First-principles data

According to PET-OMAD-S (machine-learned potential), Cd5 S4 Se2 Sn1 (space group No. 164) has a lowest optical phonon at the zone centre (negative if imaginary) of 37.50 cm⁻¹.

At the DFT-r2SCAN level, Cd1 Hf1 N2 (space group No. 166) shows a lowest optical phonon at the zone centre (negative if imaginary) of 66.54 cm⁻¹.

At the EAM (force field) level, Al1 Zr2 (space group No. 140) (uniaxially strained by +1.5% along [100]) shows a lowest optical phonon at the zone centre (negative if imaginary) of 66.92 cm⁻¹.

According to DFT-PBEsol, As1 Be2 Na2 P1 (space group No. 187) has a lowest optical phonon at the zone centre (negative if imaginary) of 82.14 cm⁻¹, a mean electronic relative permittivity of 7.941, a mean lattice thermal conductivity at 300 K of 9.045 W/(m K), a lattice thermal conductivity across the c axis at 300 K of 12.68 W/(m K), a lattice thermal conductivity along the c axis at 300 K of 1.776 W/(m K) and a mean lattice thermal conductivity at 300 K with a single isotope of each element of 9.045 W/(m K).

According to PET-OMat-S (machine-learned potential), Na2Te5 (space group C2/m) has a lowest optical phonon at the zone centre (negative if imaginary) of -29.72 cm⁻¹.

At the DFT-r2SCAN level, Hg1 Li2 S3 Se1 Si1 (space group No. 8) shows a lowest optical phonon at the zone centre (negative if imaginary) of 47.50 cm⁻¹.

At the DFT (LDA) level, Li1 Te2 Y1 (space group No. 141) shows a lowest optical phonon at the zone centre (negative if imaginary) of 44.07 cm⁻¹.

According to PET-MAD-S 1.6 (machine-learned potential), Pb2 Y1 (space group No. 63) (under biaxial strain of +1.5% in the (100) plane, other dimensions fixed) has a lowest optical phonon at the zone centre (negative if imaginary) of 26.96 cm⁻¹.

At the DFT-PBEsol level, AlB2-type TiB2 (space group No. 191) (uniaxially strained by -1.5% along [11-20]) shows a lowest optical phonon at the zone centre (negative if imaginary) of 522.3 cm⁻¹.

At the DFT-HSE06 level, C16 Zr2Ni (space group I4/mcm) shows a lowest optical phonon at the zone centre (negative if imaginary) of 122.8 cm⁻¹.

At the SevenNet-0 (machine-learned potential) level, Ni6 Ti1 V1 (space group No. 65) shows a lowest optical phonon at the zone centre (negative if imaginary) of 112.8 cm⁻¹.

According to DFT-PBEsol, Bi2 Se2 Te1 (space group No. 71) has a lowest optical phonon at the zone centre (negative if imaginary) of -28.20 cm⁻¹.

At the DFT-PBEsol level, Br4 In1 Na2 Tl1 (space group No. 10) (uniaxially strained by -3% along [100]) shows a lowest optical phonon at the zone centre (negative if imaginary) of 24.87 cm⁻¹.

At the r2SCAN+D3(BJ) level, 1T-TiTe2 (space group No. 164) (uniaxially strained by +0.5% along [1-100]) shows a lowest optical phonon at the zone centre (negative if imaginary) of 103.8 cm⁻¹.

According to r2SCAN+D3(BJ), alpha-PbO2-type GeO2 (space group No. 60) has a lowest optical phonon at the zone centre (negative if imaginary) of 201.3 cm⁻¹, a mean electronic relative permittivity of 4.078 and a long-wavelength refractive index (mean over directions) of 2.019. In the lab, GeO2 (P42/mnm) shows an electronic permittivity of 4.4 (along c). In the lab, GeO2 (amorphous) shows a refractive index of 1.607 (at 589 nm).

According to DFT-r2SCAN, Lu1 Pt2 Si2 (space group No. 139) has a lowest optical phonon at the zone centre (negative if imaginary) of 45.30 cm⁻¹.

According to DFT-HSE06, Al1 V1 Zn2 (space group No. 123) has a lowest optical phonon at the zone centre (negative if imaginary) of 162.4 cm⁻¹.

At the DFT-r2SCAN level, Mg5HgO6 (space group P2/m) shows a lowest optical phonon at the zone centre (negative if imaginary) of 86.22 cm⁻¹, a mean lattice thermal conductivity at 300 K of 4.731 W/(m K) and a mean lattice thermal conductivity at 300 K with a single isotope of each element of 4.796 W/(m K).

At the PET-OMAD-S (machine-learned potential) level, Heusler TaNi2Ga shows a lowest optical phonon at the zone centre (negative if imaginary) of 135.7 cm⁻¹.

According to DFT-r2SCAN, Cu1 Hf1 Pt1 Si2 (space group No. 119) has a lowest optical phonon at the zone centre (negative if imaginary) of 85.20 cm⁻¹.

At the SevenNet-l3i5 (machine-learned potential) level, Ga1 Sn1 V4 (space group No. 123) shows a lowest optical phonon at the zone centre (negative if imaginary) of 88.44 cm⁻¹.

According to PET-OMAD-S (machine-learned potential), B5 P4 Sb1 (space group No. 44) has a lowest optical phonon at the zone centre (negative if imaginary) of 129.3 cm⁻¹.

At the PET-MAD-S 1.6 (machine-learned potential) level, ZrZn5 (space group Cmmm) shows a lowest optical phonon at the zone centre (negative if imaginary) of 81.85 cm⁻¹.

At the MACE-MPA-0 (machine-learned potential) level, Mg6 Nb1 Pb3 V2 (space group No. 12) shows a lowest optical phonon at the zone centre (negative if imaginary) of 46.85 cm⁻¹.

At the DFT-r2SCAN level, Ni1 Ru5 (space group No. 187) shows a lowest optical phonon at the zone centre (negative if imaginary) of 81.61 cm⁻¹.

According to DFT-r2SCAN, C1 Sb1 Sc2 (space group No. 194) has a lowest optical phonon at the zone centre (negative if imaginary) of 60.33 cm⁻¹.

According to BEEF-vdW, Ir1 Li1 Te2 (space group No. 164) (sheared by +4.5% between the [11-20] and [1-100] axes) has a lowest optical phonon at the zone centre (negative if imaginary) of 133.9 cm⁻¹.

According to PET-OMat-S (machine-learned potential), LiNbO3-type MgSiO3 has a lowest optical phonon at the zone centre (negative if imaginary) of 260.1 cm⁻¹, a mean lattice thermal conductivity at 300 K of 15.21 W/(m K), a lattice thermal conductivity across the c axis at 300 K of 15.13 W/(m K), a lattice thermal conductivity along the c axis at 300 K of 15.36 W/(m K) and a mean lattice thermal conductivity at 300 K with a single isotope of each element of 15.40 W/(m K). As measured, MgSiO3 (enstatite, Pbca) has a thermal conductivity of 4.5 W/(m K) (298 K, average of literature measurements, mostly 20-35 C), a thermal conductivity of 4.34 W/(m K) (293 K) and a thermal conductivity of 4.47 W/(m K) (293 K).

At the PET-OMat-S (machine-learned potential) level, Ba2 Co1 Cu2 O2 S2 (space group No. 139) (remark: doubtful: it relaxed to a cell whose proportions differ from the given one's by over 8%) shows a lowest optical phonon at the zone centre (negative if imaginary) of 47.71 cm⁻¹.

According to rVV10, Bi2 O4 Sr1 (space group No. 12) (uniaxially strained by -1% along [001]) has a lowest optical phonon at the zone centre (negative if imaginary) of 37.40 cm⁻¹.

At the PET-OMAD-S+D3(BJ) (machine-learned potential) level, wurtzite MgTe (space group No. 186) (ε_biax = -1.5% in the (0001) plane) shows a lowest optical phonon at the zone centre (negative if imaginary) of 27.15 cm⁻¹, a mean lattice thermal conductivity at 300 K of 5.551 W/(m K), a lattice thermal conductivity across the c axis at 300 K of 5.140 W/(m K), a lattice thermal conductivity along the c axis at 300 K of 6.373 W/(m K) and a mean lattice thermal conductivity at 300 K with a single isotope of each element of 5.720 W/(m K).

According to DFT (LDA), Au1 Ir1 Se2 (space group No. 166) has a lowest optical phonon at the zone centre (negative if imaginary) of 56.45 cm⁻¹.